Simulation summary

We ran DFT-LDA on CuPt-type Ga$_{2}$AsSb (remark: doubtful) and found that its density of states within about 0.2 eV of the Fermi level is 0.030 states/eV per atom. When a two-dimensional (2D) nanosheet of In$_{4}$Se$_{3}$S (+0.8% equibiaxial in-plane strain) is calculated with PW91, the theoretical band gap is 1.4 eV. When Ca$_{2}$SbTaO$_{6}$ (I4/m) is calculated with GGA-PBE, the theoretical band gap is 1.7 eV. We ran GGA-PBEsol on Au$_{3}$Ag$_{3}$Sn$_{2}$ (P$\bar{6}$m2) and found that its lattice constant a is 5.968 Å, its lattice constant c is 4.773 Å, its density is 12.99 g/cm³ and its mean distance to the nearest neighbour is 2.933 Å. When SiO2 (amorphous) is measured, the electron mass is 0.5 m_e (film, tunnelling effective mass, thermally grown thin oxide, Fowler-Nordheim tunnelling). When alpha-quartz SiO2 (P3221) (-1% biaxial strain in the (0001) plane) is calculated with r²SCAN (remark: doubtful: the differences between the cells may be largely numerical noise or rounding), the electron effective mass is 0.49 electron masses. When EuPd$_{2}$Ge$_{2}$ (P4/nmm) ((110) plane strained biaxially by -0.75%) is calculated with GGA-PBE, the volume is 19 Å³ per atom. We ran r²SCAN on NiV$_{2}$P$_{2}$O$_{10}$ (P2$_{1}$/c) and found that its magnetic moment is 0.3 μB per atom. When InSn (P3m1) is calculated with GGA-PBEsol, the volume is 26 Å³ per atom. Experiment gives MgS (Fm-3m) a volume of 17.61 Å³/atom (diffraction). When MgS (P63mc) is calculated with PET-OMat-S (machine-learned potential), the volume is 23 Å³ per atom. When Pd4Ni3 (R-3m) (+1% biaxial strain in the (0001) plane) is calculated with GGA-PBEsol, the strain normal to the (0001) plane is -0.779 %. We ran PET-MAD-S 1.6 (machine-learned potential) on TiNbAlC (P63mc) and found that its volume is 14 Å³ per atom. We ran GGA-PBE on theta-Al$_{2}$O$_{3}$ (C2/m) (uniaxial strain ∥ [010]: -0.5%) and found that its lowest optical phonon at the zone centre (negative if imaginary) is 188.1 cm⁻¹. As measured, LaOI (P4/nmm) has a = 4.144, c = 9.126 Å (PbFCl type). We ran GGA-PBEsol on LaOI (P4/nmm) and found that its density is 6.018 g/cm³, its mean distance to the nearest neighbour is 2.731 Å, its lattice constant a is 4.112 Å, its lattice constant c is 9.197 Å and its mean distance from the I site to its 13 nearest neighbours is 3.780 Å. We ran GGA-PBEsol on Pb$_{2}$BiTaO$_{6}$ (P4/mmm) and found that its volume is 15 Å³ per atom. We ran PBE+D3(BJ) on LiTi$_{3}$Se$_{6}$ (P$\bar{3}$m1) and found that its density of states within about 0.2 eV of the Fermi level is 0.420 states/eV per atom. We ran EAM (force field) on FeCoPt$_{2}$ (Fm$\bar{3}$m) (remark: not the ground state) and found that its volume is 12 Å³ per atom. When AlNbO$_{4}$ (Cmmm) (uniaxial strain ∥ [001]: +2%) is calculated with r²SCAN, the volume is 11 Å³ per atom. When CuGaAsCl (I2$_{1}$2$_{1}$2$_{1}$) ((100) plane strained biaxially by -0.8%) is calculated with GGA-PBE, the energy relative to the unstrained cell is 0.551 meV/atom and the mean in-plane stress, positive in tension is -0.411 GPa. In experiments on unstrained Fe0.8Ni0.2 (alloy), the saturation moment per atom is 2.22 μB. We ran WC on Fe4Ni (Fmmm) (+1% biaxial strain in the (001) plane) and found that its magnetic moment is 2.0 μB per atom. We ran GGA-PBE on PbSb$_{2}$O$_{6}$ (R3) (remark: without LO-TO splitting) and found that its highest zone-center phonon is 609 cm⁻¹. When Mg$_{2}$Cu$_{5}$ (I4/mmm) is calculated with PET-MAD-S 1.6 (machine-learned potential), the lowest optical phonon at the zone centre (negative if imaginary) is 100.1 cm⁻¹. When Nb2CrN3 (P-6m2) (at 4 GPa) is calculated with DFT-LDA, the lattice constant a is 2.845 Å, the lattice constant c is 8.164 Å, the density is 8.119 g/cm³ and the mean distance to the nearest neighbour is 2.114 Å. As measured, GaP0.5As0.5 (alloy, F-43m) has a smallest direct gap of 2.04 eV (polycrystal, 1e+17 carriers per cm³, 300 K, electroreflectance). When CuPt-ordered Ga$_{2}$PAs (R3m) is calculated with HSE06@PBE, the theoretical smallest direct gap is 1.457 eV. In experiments on TiO2 (TiO2 (B), C2/m), the band gap is 3.0 eV (n-type). We ran AM05 on TiO2(B) (C2/m) (+2.4% biaxial strain in the (001) plane) and found that its theoretical band gap is 2.7 eV. When Ge$_{3}$SiO$_{8}$ (P2) ((100) plane strained biaxially by -2.25%) is calculated with GGA-PBEsol, the longest distance from Si to its first shell of neighbours is 1.834 Å and the strain normal to the (100) plane is 1.897 %. When GaBSb$_{2}$ (P3m1) is calculated with DFT-LDA, the density is 6.015 g/cm³, the mean distance to the nearest neighbour is 2.364 Å, the lattice constant a is 3.941 Å, the lattice constant c is 6.651 Å and the mean distance from the B site to its 4 nearest neighbours is 2.353 Å. We ran PET-MAD-S 1.6 (machine-learned potential) on SnCdTe2 (R-3m) and found that its volume is 30 Å³ per atom. We ran DFT-LDA on Sc$_{5}$Al$_{3}$N$_{8}$ (R$\bar{3}$m) and found that its electron effective mass is 0.31 electron masses. When Na$_{2}$HgO$_{2}$ (I4/mmm) ((001) plane strained biaxially by +1.6%) is calculated with HSE06@PBE, the theoretical smallest direct gap is 3.339 eV. When FeAl$_{2}$ (I4/mmm) (with the lattice vectors of RuAl$_{2}$) is calculated with DFT-LDA, the theoretical band gap is 0.0 eV. We ran r²SCAN on NiTlSbO4 (R-3) and found that its largest spin moment on one atom is 1.670 μB. Experimentally, CsMgCl3 (P63/mmc) has a band gap of 8.5 eV. When CsMgCl3 (R-3m) is calculated with B3LYP, the theoretical band gap is 6.9 eV.